Calculations on trigonal MoAlGe (molybdenum aluminum germanide) (space group P3_212, trigonal) (on the lattice of MoSiGe) with LDA yield a computed energy gap of 0.00 eV. Calculations on cubic MnGa12 intermetallic (space group Im-3, cubic) with r2SCAN (remark: doubtful) yield a bulk modulus K of 57 GPa. Calculations on chalcopyrite AgInTe2 with r2SCAN (remark: without LO-TO splitting) yield a highest Γ-point phonon frequency of 164 cm⁻¹. Experimentally, AgInTe2 (I-42d) has a highest zone-centre phonon of 168 cm⁻¹ (far-infrared reflectivity). Calculations on cubic NbRhPb intermetallic (space group F-43m, cubic) with HSE06 yield a computed energy gap of 1.47 eV. With HSE06, we obtain for orthorhombic Ca2CdCuGa6 intermetallic (space group C222, orthorhombic) a ΔE_f of -0.37 eV atom⁻¹. With mBEEF, we obtain for tetragonal YNbO4 (space group I41/a) a computed direct gap E_g,dir of 4.551 eV. When YNbO4 (C2/c) is measured, the band gap is 4.1 eV (powder, absorption edge and luminescence excitation). Calculations on orthorhombic Mo2IrRh intermetallic (space group Cmmm, orthorhombic) with PET-OMat-S (machine-learned potential) yield a ΔE_f of -0.25 eV atom⁻¹. Calculations on CdMgSSe (space group Cm) with r2SCAN (remark: without LO-TO splitting) yield a highest Γ-point phonon frequency of 324 cm⁻¹. Calculations on orthorhombic Hf2ZrMoSi2 (hafnium zirconium molybdenum silicide) (space group Fmm2, orthorhombic) with PBEsol yield a bulk modulus K of 164 GPa. Calculations on 9R perovskite BaSiO3 (-1.5% uniaxial strain along [1-100]) with AM05 yield a strain energy E_s of 2.169 meV per atom and a uniaxial stress (tension positive) of -3.942 GPa. With PET-MAD-S 1.6 (machine-learned potential), we obtain for tetragonal Zr4CN2 (space group I-4m2, tetragonal) a ΔE_f of -1.53 eV atom⁻¹. Calculations on tetragonal PtCuAl6 intermetallic (space group P4/mmm, tetragonal) with r2SCAN yield a density of 5.917 g/cc, an average nearest-neighbor distance ⟨d_NN⟩ of 2.720 Å, a length of lattice vector a of 5.502 Å, a c-axis length of 3.898 Å and an avg. NN distance at the Pt site (12 neighbors) of 2.771 Å.